DFT results

Calculations on Pm-3m LaPd3(100) on Im-3 IrAs3(100) with r2SCAN+rVV10 yield a shortest distance across of 2.41 Å and an interface dipole of -0.242 eV.
Calculations on HfO2 on a GaN substrate with r2SCAN with hybrid band edges (remark: a learned potential made the glass; this method failed a lab check: barrier for electrons) yield an electron barrier of 2.06 eV. In experiments on the interface of GaN with HfO2, the conduction band offset is 1 eV (HfO2's edge is the higher, plasma-enhanced ALD film, in situ XPS/UPS).
Calculations on Pb(111) on YVO4(100) (zircon structure) with r2SCAN+rVV10 (remark: this method failed a lab check: a work of adhesion's change between two substrates) yield a work of separation of 0.420 J/m², a work of adhesion (at most twice the metal's surface energy) of 0.424 J/m² and a contact angle of 95.1 degrees.
With r2SCAN+rVV10, we obtain for a F-43m BeSe(110)/Fm-3m ZrO2(110) junction a work of separation of 1.70 J/m², a shortest distance across of 1.59 Å and an interface dipole of 3.04 eV.
With r2SCAN+rVV10, we obtain for a Pm-3m NdZn(100)/Fm-3m Cu(100) junction, lattice match 3 a work of separation of 3.27 J/m², a shortest distance across of 2.44 Å and a contact potential of -0.477 eV.
With r2SCAN+rVV10 with HSE06 band edges, we obtain for Fm-3m NaCl(110) contacted by Pm-3m HoRh(110) (remark: this method failed a lab check: a barrier's change between two metals on one substrate; 4f levels left out) an electron barrier of 1.45 eV and a hole barrier of 5.24 eV.
Calculations on a CaFI/WTeSe van der Waals heterostructure with r2SCAN+rVV10 yield a binding energy of 12.7 meV/Å², a spacing of 3.69 Å and an interface dipole of -0.0906 eV.
With r2SCAN+rVV10, we obtain for a R-3m SrNiF6(11-20)/P63/mmc MoSe2(0001) junction a work of separation of 0.383 J/m², a shortest distance across of 2.87 Å and an interface dipole of 2.25 eV.
With r2SCAN, we obtain for Nb4O5 (Cmmm) a volume of 12 Å³/atom. Measurements on Nb4O5 (P42/nmc) find a volume of 11.83 Å³/atom (diffraction).
Calculations on monolayer MoS2/RhTe2 with r2SCAN+rVV10 with HSE06 band edges (remark: this method failed a lab check: a barrier's change between two contacts, against spectra) yield an electron barrier of 0.781 eV and a hole barrier of 1.30 eV.
With HSE06 with spin–orbit coupling, we obtain for the junction between Ga0.125In0.875As and Al0.1875In0.8125As grown on GaSb(001) an electron barrier from the first layer into the second of 0.242 eV, a hole barrier from the first layer into the second of 0.0870 eV, a computed first layer's gap of 0.218 eV and a computed second layer's gap of 0.548 eV.
With r2SCAN, we obtain for Au3Ba on top of ZrO2 (remark: a learned potential made the glass) a work function of the parted electrode of 2.31 eV and a unrelaxed work of separation of 1.53 J/m².
With r2SCAN+rVV10, we obtain for an I4/m Ti4O5(100)/I4/mmm Ba3In2O6(001) junction a shortest distance across of 1.87 Å and an interface dipole of 0.229 eV.
With HSE06 with spin–orbit coupling, we obtain for CdS0.25Se0.0625Te0.6875/CdTe on CdTe(001) an electron barrier from the first layer into the second of 0.290 eV, a hole barrier from the first layer into the second of -0.107 eV, a computed first layer's gap of 1.08 eV and a computed second layer's gap of 1.27 eV.
With HSE06 with r2SCAN's spin-orbit shift, we obtain for a CaFI/PdS2 van der Waals heterostructure a computed lower sheet's gap of 2.21 eV and a computed upper sheet's gap of 5.25 eV.
Calculations on a Fm-3m Pd(111)/P3121 GaPO4(0001) junction with r2SCAN+rVV10 yield a shortest distance across of 2.08 Å and an interface dipole of -1.75 eV.